DFT results

Formula & Symmetry & Case & Method & Remark & Result & expt. \\
\hline
MoTaS4 & P-6m2 & - & rVV10 & - & ΔE$_f$ -1.0 eV per atom & - \\
MoHfO4 & Cmmm & at 8 GPa & PBEsol & - & DOS within ~0.2 eV of E$_F$ 0.321 states/eV per atom; degree of spin polarisation around E$_F$ 96.87 %; largest atomic spin magnetic moment 1.043 μB & - \\
tetragonal zircon BiVO4 & I41/amd & +1.2% uniaxial strain along [110] & PBE & - & mean lateral strain ε$_{lat}$ -0.508 % & - \\
Co$_2$Fe$_5$Pd$_3$ & P4/mmm & - & LDA & - & density of states at the Fermi energy 0.951 states/eV per atom; degree of spin polarisation around E$_F$ -65.53 %; largest atomic spin magnetic moment 3.014 μB & - \\
Pt2Ru2GeSi3 & Pm & -1.5% biaxial strain in the (001) plane & PBE & - & atomic volume 15 Å³/atom & - \\
anatase titania & I4$_1$/amd & external pressure of 4 GPa & PET-OMAD-S (machine-learned potential) & - & atomic volume 11 Å³/atom & TiO2 (I41/amd) at ambient pressure: volume = 11.17 Å³/atom (diffraction) \\
Al4As3Sb & R3m & - & PBEsol & - & ΔE$_f$ -0.3 eV per atom & - \\
SSn$_6$ & P$\bar{3}$1c & +1% (0001) biaxial strain, out-of-plane dimension fixed & rev-vdW-DF2 & doubtful & strain energy E$_s$ 1.745 meV atom⁻¹ & - \\
MoS$_8$VW$_2$ & Pmm2 & -3% (010) biaxial strain, out-of-plane dimension fixed & PBE+D3(BJ) & - & average nearest-neighbor distance 2.360 angstrom; minimum distance from V to its nearest neighbors 2.324 angstrom; longest V bond length in the first coordination shell 2.344 angstrom & - \\
FeMnNi$_5$Pt & P4/mmm & - & PET-OMat-S (machine-learned potential) & - & atomic volume 12 Å³/atom & - \\
AlCo & C2/m & - & PBEsol & - & avg. 1NN shell distance (Co site) 2.489 angstrom & - \\
beta-elemental tin & I4$_1$/amd & biaxially strained by +1% in the (001) plane & PBE & doubtful & strain energy E$_s$ 1.783 meV atom⁻¹ & - \\